Calculated properties

| compound | space group | system | theory | remark | volume per atom [Å3/atom] | measured |
|---|---|---|---|---|---|---|
| V2Pt3 | Immm | at 4.5 GPa | MEAM (force field) | - | 14 | - |
| monoclinic ZrO2 | P21/c | - | PET-MAD-S 1.6 (machine-learned potential) | - | 12 | volume = 11.88 Å³/atom (diffraction) |
| Fe4Pt3Co | C2/m | - | PET-OMat-S (machine-learned potential) | - | 13 | - |
| NaBiHf2O6 | C2/m | - | HSE06 hybrid DFT | - | 17 | - |
| TaRu4Ge3 | I4/mmm | - | DFT (PBEsol) | - | 14 | - |
| NiAs-type TiSb | P63/mmc | - | DFT-LDA | - | 21 | volume = 22.91 Å³/atom (diffraction) |
| Ti7Fe4Co2 | C2/m | 3 GPa | EAM (force field) | - | 14 | - |
| C49 ZrSi2 | - | +2% isotropic strain within the (010) plane | r2SCAN meta-GGA | - | 17 | unstrained ZrSi2 (Cmcm): volume = 16.79 Å³/atom (diffraction) |
| Co2NiAl | Fm-3m | +0.8% [111] uniaxial strain | SCAN | doubtful | 11 | - |
| In3Ga4P6As | Cm | - | DFT (PBEsol) | - | 23 | - |
| Ti4Mn3Fe | P4/mmm | - | r2SCAN meta-GGA | - | 13 | - |
| AgPSe | Pnma | - | DFT (PBEsol) | - | 22 | - |
| PdPt5 | C2/m | -2.25% uniaxial strain along [010] | r2SCAN meta-GGA | - | 15 | - |
| Fe4Ni3 | I4/mmm | -1.2% [001] uniaxial strain | PET-OMat-S (machine-learned potential) | - | 11 | - |
| Ni6CuAgGa4 | I4/mmm | +2% isotropic strain within the (100) plane | r2SCAN meta-GGA | - | 12 | - |
| Pt6GeSi2 | Fmmm | - | PET-OMAD-S (machine-learned potential) | - | 16 | - |
| HfTaV2Ge2 | P4mm | - | LAK | - | 16 | - |
| Cu4AgAl5 | P4/mmm | -1.2% [110] uniaxial strain | DFT (PBEsol) | - | 14 | - |
| Mn5Pd | Amm2 | - | r2SCAN meta-GGA | - | 11 | - |
| La2Co2Sn | R-3m | - | r2SCAN meta-GGA | - | 29 | - |
| CdPbHg4Zn2Te8 | Cm | - | r2SCAN meta-GGA | - | 34 | - |
| ZnSnN2 | R3m | initial symmetry: Cm (No. 8) | SevenNet-0+D3(BJ) (machine-learned potential) | - | 14 | - |
| Bi3AlO | Pm-3m | - | MACE-MPA-0 (machine-learned potential) | - | 26 | - |
| Au2CuGa | P4/mmm | - | mBEEF | - | 15 | - |
| CS2 | Pbcn | - | r2SCAN+D3(BJ) | - | 26 | - |
| Hf3Ta3In2 | I4mm | - | HSE06 hybrid DFT | - | 20 | - |
| NaTaI6 | C2/m | +2% isotropic strain within the (010) plane | r2SCAN+D3(BJ) | - | 40 | - |
| C6H10N4O | P-1 | - | HSE06+D3 | - | 10 | volume = 10.34 Å³/atom (123 K, diffraction) |
| B1 YN | - | - | MS2 | - | 15 | volume = 14.65 Å³/atom (diffraction) |
| TaAg8 | I4/mmm | - | DFT (PBEsol) | - | 17 | - |
| WSi2 | Pnma | -1.6% biaxial strain in the (001) plane | PET-OMat-S (machine-learned potential) | - | 14 | unstrained WSi2 (I4/mmm): volume = 13.48 Å³/atom (diffraction) |
| V2ReAl | P42/mmc | - | DFT-LDA | - | 13 | - |